First-principles data

Within PBE, CuCr2O4 in Fd-3m (+1.5% biaxial strain in the (111) plane, other dimensions held) is found to have a largest spin moment on one atom of 2.644 μB, an energy relative to the unstrained cell of 5.090 meV/atom and a mean in-plane stress, positive in tension of 5.475 GPa. In the lab, unstrained CuCr2O4 (Fddd) shows an ordered moment of 2.61 μB (for Cr, 2 K, neutron powder diffraction).
Within PBE+rVV10L+U, Co3 S2 Sn2 in R$\bar{3}$m ((0001) biaxial strain, ε = -1%) is found to have a largest spin moment on one atom of 1.151 μB. Experimentally, unstrained Co3 S2 Sn2 (rhombohedral shandite-type kagome, R-3m) has an ordered moment of 0.269 μB (for Co, 2 K, neutron powder diffraction).
Co1 F6 Ti1 in P4/mmm (P4/mmm-type order, 67% pairs of dissimilar atoms) was studied in r²SCAN, where its largest spin moment on one atom equals 2.645 μB.
Within r²SCAN, Fe3 Li2 O8 Ta1 in C2/m is found to have a largest spin moment on one atom of 4.110 μB.